hybrid DFT (HSE06) gives orthorhombic RuB2 (remark: doubtful: it includes the strain energy of another functional's geometry) a formation enthalpy of -0.38 eV/atom.

DFT (r2SCAN) predicts that NiHf in No. 157 has a formation enthalpy of -0.42 eV/atom. When NiHf (Cmcm) is measured, the formation enthalpy is -96.7 kJ/mol, or -0.501 eV per atom (by direct synthesis calorimetry).

DFT (r2SCAN) gives Pt2AsN3 in P21 (remark: doubtful: it includes the strain energy of another functional's geometry) a formation enthalpy of 0.43 eV/atom.

DFT (LDA) predicts that Ag3PO4 in No. 161 (remark: doubtful: it includes the strain energy of another functional's geometry) has a formation enthalpy of -1.22 eV/atom. Experiment gives Ag3PO4 (P-43n) a formation enthalpy of -988.31 kJ/mol.

hybrid DFT (HSE06) gives Ga3NPSb in No. 44 (remark: doubtful: it includes the strain energy of another functional's geometry) a formation enthalpy of -0.06 eV/atom.

DFT-PBEsol predicts that HfTi3Cr3N7 in No. 160 has a formation enthalpy of -1.29 eV/atom.

r²SCAN+SOC predicts that HfTaB4 in No. 191 has a formation enthalpy of -0.88 eV/atom.

rev-vdW-DF2 predicts that SiGe2Sb3Te9 in Cm has a formation enthalpy of -0.05 eV/atom.